Formula	Symmetry	observed	Functional	Remark	Result
Y2Pt3PdZn2	P3m1	-	DFT-PBEsol	-	calculated energy gap 0.0 eV
tetragonal NOClF4	#108	-	DFT (LDA)	-	calculated min. direct gap 2.097 eV
rhombohedral nitrate of soda (NaNO3)	#155	NaNO3 (R-3c): highest zone-centre phonon = 1384 cm⁻¹ (powder, film, micro-Raman)	vdW-DF-cx	without LO-TO splitting	highest phonon wavenumber at q = 0 (without LO–TO splitting) 1324 cm⁻¹
monoclinic PtPdSe4 (platinum palladium selenide)	#14	-	r2SCAN+rVV10	-	calculated energy gap 0.4 eV